First-principles data

formula, space group, lab value, method, result
NiAs-type PtSn, P63/mmc, volume 19.81 Å³/atom (diffraction), BEEF-vdW, mean atomic volume 21 Å3/atom
cubic aluminum phosphide, -, -, revTPSS, G_iso 47.2 GPa; orientation-averaged Young's modulus 120 GPa; ν_iso 0.269; stiffness matrix element C11 129 GPa; stiffness matrix element C12 65.5 GPa; stiffness matrix element C13 65.5 GPa
ceria (CeO2), Fm-3m, "volume 13.19 Å³/atom (295 K, diffraction)", PBE+D3, mean atomic volume 13 Å3/atom
Be4Si2O9H2, #36, -, vdW-DF2, G_iso 75.2 GPa; orientation-averaged Young's modulus 171 GPa; ν_iso 0.137; stiffness matrix element C11 220 GPa; stiffness matrix element C12 17.6 GPa; stiffness matrix element C13 28.2 GPa
Ba3P3O10Cl, #29, "a = 14.277, b = 5.597, c = 14.159 Å (293 K, diffraction, on the paper's own axes)", optB86b-vdW, unit-cell parameter a 14.203 Å; unit cell dimension b 5.574 Å; unit-cell parameter c 14.189 Å
Ga2EuSe4, #70, -, r²SCAN+D3, formation enthalpy -1.2 eV/atom
Zr2Co, I4/mcm, "formation enthalpy -79.3 kJ/mol, or -0.274 eV per atom (by direct synthesis calorimetry)", HSE06+D3, formation enthalpy -0.1 eV/atom
CdCs2Ge3S8, #19, "volume 28.32 Å³/atom (293 K, diffraction)", HSE06+D3, mean atomic volume 27 Å3/atom